First-principles data

Co2Si in P-62m / PBEsol+DMFT / largest persistent d-electron local moment in the paramagnet 0.399 μ_B / largest instantaneous d-shell magnetic moment 1.449 μ_B / quasiparticle mass enhancement 1.745
CaSc2O4 (calcium scandate) in Cmcm, no. 63 / PET-OMAD-S (machine-learned potential) / mean atomic volume 11.7 Å^3/atom; vs measured: CaSc2O4 (Pnma): volume 12.20 Å³/atom (diffraction)